fergusonite YNbO4 (C2/c) by DFT-r2SCAN → ⟨ε$_∞$⟩ 4.469, n$_∞$ (orientational average) 2.114
MgPbTi$_2$O$_6$ (I4mm) by DFT-PBEsol → ⟨ε$_∞$⟩ 5.404, n$_∞$ (orientational average) 2.325, signed birefringence (n$_ε$ − n$_ω$) -0.050
SiGe$_2$N$_4$ (P2$_1$/m) by DFT-PBEsol → ⟨ε$_∞$⟩ 4.856, n$_∞$ (orientational average) 2.204
ScInAl$_2$N$_4$ (P2/m) by DFT-PBEsol → ⟨ε$_∞$⟩ 7.629
SnGeO$_4$ (I4$_1$md) by DFT-PBEsol (remark: doubtful) → ⟨ε$_∞$⟩ 4.630, n$_∞$ (orientational average) 2.152
ilmenite-type ZnSnO3 (R-3) by DFT-PBE → ⟨ε$_∞$⟩ 4.891, n$_∞$ (orientational average) 2.212
LaYAl2O6 (R32) by DFT-PBEsol → ⟨ε$_∞$⟩ 4.498, n$_∞$ (orientational average) 2.121, signed birefringence (n$_ε$ − n$_ω$) -0.038
Mg$_4$SnSiO$_8$ (F$\bar{4}$3m) by r2SCAN+D3(BJ)-ATM → ⟨ε$_∞$⟩ 3.160, n$_∞$ (orientational average) 1.778, signed birefringence (n$_ε$ − n$_ω$) 0.000
Si$_3$Ge$_3$N$_8$ (C2) by DFT-PBEsol → ⟨ε$_∞$⟩ 5.193, n$_∞$ (orientational average) 2.279
ScGa$_2$In$_3$N$_6$ (C2/m) by DFT-PBEsol → ⟨ε$_∞$⟩ 9.732, n$_∞$ (orientational average) 3.120
Zn$_4$TeS$_3$ (P$\bar{4}$3m) by DFT-r2SCAN → ⟨ε$_∞$⟩ 6.083
Ba$_2$ZrHfO$_6$ (Fm$\bar{3}$m) by DFT-PBEsol → ⟨ε$_∞$⟩ 4.830, n$_∞$ (orientational average) 2.198, signed birefringence (n$_ε$ − n$_ω$) 0.000
antifluorite lithium selenide (Fm$\bar{3}$m) by DFT-PBE → ⟨ε$_∞$⟩ 4.348, n$_∞$ (orientational average) 2.085, signed birefringence (n$_ε$ − n$_ω$) 0.000
Al4As3P (P-43m) by DFT-PBEsol (remark: doubtful) → ⟨ε$_∞$⟩ 9.215, n$_∞$ (orientational average) 3.036
rock-salt NaCl (Fm$\bar{3}$m) by PBE+D3(BJ) → ⟨ε$_∞$⟩ 2.491, n$_∞$ (orientational average) 1.578, signed birefringence (n$_ε$ − n$_ω$) 0.000; vs lab value: electronic permittivity 2.25 (table mostly at 300 K), refractive index 1.544 (rocksalt, white light)
Tl$_2$TiF$_6$ (P$\bar{3}$m1) by DFT-PBEsol → ⟨ε$_∞$⟩ 3.305, n$_∞$ (orientational average) 1.818, signed birefringence (n$_ε$ − n$_ω$) -0.058
ilmenite-type lithium tantalate (R$\bar{3}$) by DFT-PBEsol → ⟨ε$_∞$⟩ 4.226; vs lab value: LiTaO3 (R3c): electronic permittivity 4.527 (single crystal, along c, 300 K, polarized infrared reflectivity)
LuSbO$_3$ (R$\bar{3}$) by DFT-PBEsol → ⟨ε$_∞$⟩ 5.264, n$_∞$ (orientational average) 2.294, signed birefringence (n$_ε$ − n$_ω$) -0.103
KNa$_2$N$_9$ (C2/m) by DFT-PBEsol → ⟨ε$_∞$⟩ 2.335, n$_∞$ (orientational average) 1.528
K$_4$Ag$_2$AsP (Amm2) by DFT-PBE (remark: doubtful) → ⟨ε$_∞$⟩ 6.684, n$_∞$ (orientational average) 2.585
Li4Zn4As3P (P-43m) by DFT-r2SCAN → ⟨ε$_∞$⟩ 9.802, n$_∞$ (orientational average) 3.131, signed birefringence (n$_ε$ − n$_ω$) 0.000
Cs2SnBr3Cl3 (Fmm2) by DFT-PBEsol → ⟨ε$_∞$⟩ 3.279, n$_∞$ (orientational average) 1.811
InGa$_2$N$_3$ (Cmc2$_1$) by r2SCAN+D3(BJ) → ⟨ε$_∞$⟩ 6.080, n$_∞$ (orientational average) 2.466; vs lab value: InGa2N3 (alloy, P63mc): electronic permittivity 5.48 (film, NIR-UV spectroscopic ellipsometry)
Al$_4$PSbAs$_2$ (Cm) by DFT-PBE (remark: doubtful) → ⟨ε$_∞$⟩ 9.991, n$_∞$ (orientational average) 3.161